crystal & symmetry & system & functional & volume [Å³ per atom] & measured \\
\hline
Ca4Zn2N2BiSb & No. 123 & P4/mmm configuration, 100% heteroatomic pairs & PBEsol & 19.9 & - \\
Ga2AlAs3 & Cmc21 & Cmc21 order with 44% unlike pairs & r2SCAN & 22.8 & - \\
SrRhO3 & P63/mmc & - & HSE06 & 13.0 & - \\
thallium hexachlorostannate & No. 225 & - & LDA & 24.4 & volume 27.53 Å³/atom (diffraction) \\
ordered Ga0.25Al0.75As & No. 215 & - & SevenNet-0 (machine-learned potential) & 23.6 & - \\
ordered Ti0.75Zr0.25S0.75Se1.25 & No. 8 & at a pressure of 2 GPa & rev-vdW-DF2 & 20.4 & - \\
AuNCO & Cmcm & at 8 GPa & SevenNet-l3i5+D3(BJ) (machine-learned potential) & 11.8 & - \\
InAgEr & No. 189 & - & SevenNet-l3i5 (machine-learned potential) & 24.1 & - \\
Cu5Ta & No. 189 & +2% [0001] uniaxial strain & PBEsol & 12.6 & - \\
Si2CGe & No. 26 & under biaxial strain of -0.5% in the (100) plane & PBEsol & 14.8 & - \\
Al5Fe & No. 189 & spin-restricted & rMS-RPBEl & 14.4 & - \\
Ag2BaSiS3Se & No. 4 & - & HSE06 & 24.1 & - \\
TiSc3N2 & No. 194 & at a pressure of 6 GPa & vdW-DF2 & 14.7 & - \\
Ti2Sc3N4 & No. 166 & - & N12 & 11.4 & - \\
LaBaSe2F & No. 129 & - & PBEsol & 27.4 & - \\
Al3Co2Fe2Si & No. 123 & +2% [001] uniaxial strain & SevenNet-0 (machine-learned potential) & 11.4 & - \\
FeCeSi & No. 129 & - & PET-OMat-S (machine-learned potential) & 18.1 & - \\
InSc2S & No. 166 & -3% [1-100] uniaxial strain & PET-MAD-S 1.6 (machine-learned potential) & 20.6 & - \\
RuIn3 & P42/mnm & - & PBEsol & 22.1 & - \\
Ga2HgTe2Se2 & No. 1 & - & r2SCAN & 29.5 & - \\
purple plague (gold dialuminide) & - & -2% [110] uniaxial strain & EAM (force field) & 20.0 & unstrained AuAl2 (Fm-3m): volume 18.00 Å³/atom (diffraction) \\
PbCo2La2Ge3Si2 & No. 8 & - & MACE-MPA-0 (machine-learned potential) & 19.5 & - \\
ordered PbHgS1.5Te0.5 & No. 38 & - & HSE06 & 31.3 & - \\
HfSi3C4 & No. 215 & Imm2 configuration, 50% heteroatomic pairs & r2SCAN & 11.7 & - \\
C2H3P & No. 36 & - & r2SCAN+rVV10 & 12.9 & - \\
MnPt4Mo5 & No. 123 & - & PBEsol & 14.5 & - \\
CoMoNb6 & No. 47 & - & MACE-MPA-0 (machine-learned potential) & 17.0 & - \\
ordered Hg0.5Cd0.5Te & No. 186 & - & PET-OMAD-S (machine-learned potential) & 34.4 & - \\
InCu3AuNi & No. 156 & - & PBEsol & 13.6 & - \\
Al5Sb3Se3 & No. 25 & - & SevenNet-l3i5 (machine-learned potential) & 29.4 & - \\
ordered Hg0.5Cd0.5S0.5Te0.25Se0.25 & No. 123 & - & r2SCAN & 23.4 & - \\
carbon ditelluride & No. 60 & - & BEEF-vdW & 46.2 & - \\